Calculated properties

Sn₂Cu₂Ca (space group C2/m) | OFR2 | volume 20.7 Å³/atom
SnSi₆C (space group Pm), -0.75% biaxial strain in the (100) plane | HISS | energy relative to the unstrained cell 1.192 meV/atom | mean in-plane stress, positive in tension -1.639 GPa
LN-type TiZnO₃ | PBEsol+DMFT | largest lasting moment of a d shell in the paramagnet 0.034 μB | largest instantaneous moment of a d shell 1.167 μB
InMg₂NaSe₄ (space group I4̄2m) | r²SCAN | hole mass (harmonic mean over directions) 0.647 m_e
Si₅C (space group Imm2), at 3 GPa | GGA-PBEsol | density of states within about 0.2 eV of the Fermi level 0.090 states/eV per atom | Drude plasma energy (mean over directions) 1.881 eV | resistivity times mean free path, ρλ (mean over directions) 70.48 10⁻¹⁶ Ω m²
Y₂NBi (space group P4/nmm), -1% biaxial strain in the (110) plane | PET-OMAD-S (machine-learned potential) | lowest optical phonon at the zone centre (negative if imaginary) 51.53 cm⁻¹
SnHgAu₂SeTe₃ (space group Cm) | vdW-DF3-opt2 | formation energy -0.03 eV/atom
B2 PdMn (space group Pm3̄m) | rev-vdW-DF2 (remark: not the ground state; doubtful) | mean Fermi velocity 4.833 10⁵ m/s
Ru₂BaC₂ (space group I4/mmm) | r²SCAN | formation energy 0.00 eV/atom
LaBr₃ (space group Cmcm) | rVV10 | calculated band gap 2.63 eV [experimental value: LaBr3 (P63/m): band gap 5.9 eV]
SiTeS (space group I212121) | r²SCAN | formation energy -0.39 eV/atom
SrPt2GeAl (space group I-4m2) | LAK | formation energy -0.92 eV/atom